Computed values

Task: estimate the DFT (r2SCAN) result for Sn substituting for Ta (site 2 of 2) in 6R-TaSe2 (R3m) (1 in 8).
Answer: near-Fermi-level density of states (DOS, window half-width ≈ 0.4 eV) 0.436 states/eV per atom

Task: estimate the hybrid DFT (HSE06) result for Pt substituting for Ga in wolframite-type GaTaO4 (P2/c) (1 in 4).
Answer: substitution energy 5.03 eV

When Bi2Se3 (quintuple-layer structure, R-3m) is measured, the band gap is 0.3 eV (ARPES).
Q: What does rVV10 give for Bi₂Se₃ (Cm) (remark: doubtful: the gap is so narrow that the bands may be crossed or inverted)?
A: The theoretical band-gap energy is 0.13 eV.

Task: estimate the mBEEF result for a tin atom occupying a silicon lattice site (site 1 of 3) in TiFe₄Si₃ (P4/mmm) (1 in every 12 substituted) (remark: doubtful: it includes the strain energy of another functional's geometry).
Answer: substitution energy 2.86 eV

Task: estimate the HISS+SOC result for a sheet of Co2NiTe6 (P-31m) (1 layer).
Answer: work function 5.44 eV

Q: What does MACE-MPA-0 (machine-learned potential) give for In₃Sc₂Sr (P4/mmm)?
A: The isotropic shear modulus μ (Hill approximation) is 18.80 GPa, the E_VRH is 49.89 GPa, the elastic modulus C11 is 54.43 GPa, the elastic modulus C12 is 46.96 GPa, the elastic modulus C13 is 39.89 GPa and the elastic modulus C33 is 71.97 GPa.

Task: estimate the MS-PBEl result for MoHfSi (P31m).
Answer: near-Fermi-level density of states (DOS, window half-width ≈ 0.4 eV) 0.845 states/eV per atom

Q: What does r2SCAN+D3(BJ) give for Hf₂S (P3̄m1)?
A: The V/N is 19.1 Å^3/atom.

Task: estimate the HSE06+BSE result for the (001) surface of YAgSe2 (P212121) (6.8 Å film).
Answer: binding energy of the lowest zero-momentum exciton 0.972 eV and lowest optically allowed excitonic transition energy 2.342 eV

Task: estimate the r2SCAN+SOC result for a BiSn₂Au₃(010) slab (P2₁/m) (film 8.4 angstroms in thickness) (remark: doubtful: it includes the strain energy of another functional's geometry).
Answer: γ_surf 0.55 J m-2

Q: What does hybrid DFT (HSE06) give for the (001) surface of RbReO4 (I41/a) (16.2 Å film)?
A: The EA is 2.74 eV.

Task: estimate the TPSSh result for CuLaBaS₃ (Cmcm).
Answer: median optical excitation energy 6.507 eV

When undoped NiMnY2O6 (monoclinic B-site ordered double perovskite, P21/c) is measured, the band gap is 1.68 eV (ceramic, UV-visible absorption).
Task: estimate the hybrid DFT (HSE06) result for neutral antisite manganese on the yttrium sublattice in NiMnY₂O₆ (C2/m) (40 atoms per supercell).
Answer: theoretical widest DOS gap near the Fermi level E_F 2.596 eV, theoretical energy separation between the highest filled and lowest empty states 2.596 eV, total spin moment per cell 24 μ_B and highest spin magnetic moment among all atomic sites 3.529 μ_B

Q: What does PBEsol+DMFT give for a nickel atom occupying a cobalt lattice site in CoMoTi₂ (P4/mmm) (1 in every 8 substituted)?
A: The largest long-lived d-shell local moment in the paramagnetic state is 0.228 μ_B and the largest instantaneous d-shell moment m_inst is 1.733 μ_B.

Q: What does MACE-MPA-0 (machine-learned potential) give for a HfGeO₄(010) slab (Cmmm) (film 13.3 angstroms in thickness)?
A: The γ_surf is 0.95 J m-2.

Task: estimate the DFT (PBEsol) result for a neutral vacancy on the arsenic sublattice (site 2 of 5) in ordered Ga₀.₇₅Al₀.₂₅P₀.₃₇₅As₀.₆₂₅ (Pm) (32 atoms per supercell, pure elements as reference).
Answer: formation enthalpy 3.40 eV